formula	space group	system	functional	remark	result	experimental value
beta-Si₃N₄	-	-	GGA-PBEsol	-	theoretical widest gap near the Fermi level 4.135 eV; theoretical gap between filled and empty levels 4.135 eV	Si3N4 (Fd-3m): band gap 4.85 eV (powder, soft X-ray emission and absorption)
PbGeS₃	-	V_Pb⁰ in a sheet, 20-atom supercell	HSE06 hybrid DFT	doubtful	theoretical widest gap near the Fermi level 1.693 eV	-
defect chalcopyrite ZnGa₂Te₄	-	V_Ga⁰ (site 2 of 2), 35-atom supercell	PBE0@PBE	-	theoretical widest gap near the Fermi level 1.417 eV; theoretical gap between filled and empty levels 1.417 eV; net spin moment of the cell 1 μB; largest spin moment on one atom 0.193 μB	undoped ZnGa2Te4 (defect chalcopyrite, I-4): band gap 1.35 eV (298 K, structure assignment uncertain)
CdHgZn2S4	Cm	under +1% of biaxial strain in the (10-10) plane	r2SCAN meta-GGA	-	theoretical widest gap near the Fermi level 1.167 eV; theoretical gap between filled and empty levels 1.167 eV	-